Benchmark for BaHg2Tl2 (P42/mnm)

Volume. Calculations give 29.45 Å³/atom with r²SCAN+rVV10 and 30.48 Å³/atom with r2SCAN. Measurements give 29.02 Å³/atom (293 K, diffraction) and 28.95 Å³/atom (293 K, diffraction).